DFT results

When BaVS3 in Cmc21 is calculated with r²SCAN (remark: doubtful: this method may have relaxed the cell to another structure than the given one), the average volume per atom is 23.3 Å³ per atom. In the lab, BaVS3 (Cmc21) shows a volume of 21.73 Å³/atom (diffraction).
When ordered Pb3SnTe2.5S1.5 in Cm, no. 8 is calculated with GGA-PBEsol, the average volume per atom is 30.1 Å³ per atom.
When Cd1 Te1 in Pnma, no. 62 is calculated with Stillinger-Weber (force field), the average volume per atom is 41.0 Å³ per atom. In the lab, Cd1 Te1 (F-43m) shows a volume of 34.01 Å³/atom (diffraction).
We ran rev-vdW-DF2 on S2 Se4 Sn2 Ti1 in C2/m, no. 12 and found that its average volume per atom is 23.9 Å³ per atom.
We ran r²SCAN+D3(BJ) on Br2 Cd1 in C2/m, no. 12 and found that its average volume per atom is 29.0 Å³ per atom.
When Al3 Mg4 Rh8 Si1 in Pm-3m, no. 221 is calculated with r²SCAN, the average volume per atom is 13.6 Å³ per atom.
We ran r²SCAN on Cu1 Fe2 Pd6 in Fmmm, no. 69 and found that its average volume per atom is 14.1 Å³ per atom.
We ran GGA-PBEsol on Ba6FeCoC8 in P-1 and found that its average volume per atom is 20.0 Å³ per atom.
When Co5 Mo1 Pt1 Ta1 in P1, no. 1 is calculated with r²SCAN (remark: doubtful), the average volume per atom is 12.4 Å³ per atom.
We ran PET-OMAD-S (machine-learned potential) on Bi2 Cd1 K2 Sr1 in P-4m2, no. 115 and found that its average volume per atom is 37.3 Å³ per atom.
We ran GGA-PBEsol on Au1 Ba2 Cu1 in Amm2, no. 38 and found that its average volume per atom is 31.4 Å³ per atom.
When ordered PbIn1.5Ga0.5O4 in R-3m, no. 166 is calculated with MACE-MPA-0+D3(BJ) (machine-learned potential), the average volume per atom is 14.7 Å³ per atom.